GGA-PBEsol run on Na5CuO2Te (P4/mmm) finished: cell volume per atom = 20.5 Å^3/atom
r²SCAN run on ordered Ti2Ru3BiSb0.5As0.5 (#8), -3% biaxial strain in the (001) plane finished: cell volume per atom = 16.4 Å^3/atom
GGA-PBEsol run on SnCdTeSe (#123), at 1 GPa finished: cell volume per atom = 26.3 Å^3/atom
SevenNet-l3i5 (machine-learned potential) run on VSn2 (Fddd) finished: cell volume per atom = 20.6 Å^3/atom [observed: volume = 20.24 Å³/atom (diffraction)]
GGA-PBEsol run on 4H-SiC, started as P63mc (form 1) finished: cell volume per atom = 10.4 Å^3/atom [observed: SiC (R3m): volume = 10.35 Å³/atom (diffraction)]
HSE run on PbVO2H (P4/mmm) finished: cell volume per atom = 11.7 Å^3/atom
AM05 run on ordered LaPt2Ga0.5Al1.5 (#115) finished: cell volume per atom = 19.0 Å^3/atom
PET-OMAD-S (machine-learned potential) run on CdSnSTe (P2/m) finished: cell volume per atom = 25.0 Å^3/atom
GGA-PBEsol run on W4IrPt3 (#42), +1.6% uniaxial strain along [010] finished: cell volume per atom = 15.1 Å^3/atom
OFR2 run on Hg5ZnSe5Te (#143), +3% biaxial strain in the (0001) plane finished: cell volume per atom = 29.7 Å^3/atom
r²SCAN run on AlB6As7 (#146) finished: cell volume per atom = 14.9 Å^3/atom
r²SCAN run on Fe3Al2Si4 (#63) finished: cell volume per atom = 12.2 Å^3/atom [observed: volume = 12.81 Å³/atom (293 K, diffraction)]